{"compound": "CdHgTe2", "space_group": "P-4m2", "method": "LDA", "cell volume per atom [A^3/atom]": 32.9}
{"compound": "KInP2S7", "space_group": "C2", "method": "PBE", "cell volume per atom [A^3/atom]": 27.4, "experiment": "volume 24.74 Å³/atom (diffraction)"}
{"compound": "HfNb5N6", "space_group": "P-6m2", "method": "PBE", "cell volume per atom [A^3/atom]": 11.0}
{"compound": "AlBN2", "space_group": "R3m", "method": "PBE", "cell volume per atom [A^3/atom]": 8.4}